[GW (G0W0 from PBE)] rutile germania, starting from orthorhombic Pnnm: theoretical smallest direct gap = 3.263 eV [lab value: band gap 4.68 eV (rutile, 10 K, optical absorption)]
[mBJ] SnGe2SiO8 (space group Immm, no. 71), ε_[001] = +4.5%, uniaxial: theoretical smallest direct gap = 3.676 eV
[GGA-PBEsol] GeSi9 (space group I-4m2): theoretical smallest direct gap = 0.406 eV
[HSE] Ge7Si (space group P3m1, no. 156), +1% (0001) biaxial strain: theoretical smallest direct gap = 0.456 eV
[PBE0@PBE] Ge2SSe (space group Pmn2_1, no. 31), -1.5% (010) biaxial strain: theoretical smallest direct gap = 2.125 eV [lab value: unstrained Ge2SSe (alloy, Pnma): smallest direct gap 1.38 eV (polarised absorption and photoreflectance)]
[HSE06@PBE] Y2AlLaO6 (space group P3m1, no. 156): theoretical smallest direct gap = 4.573 eV
[HSE] PbSnTi2O6 (space group P4/mmm): theoretical smallest direct gap = 2.265 eV
[PBE+D3(BJ)] BeBrCl (space group Ima2, no. 46), ε_[001] = +2%, uniaxial: theoretical smallest direct gap = 5.811 eV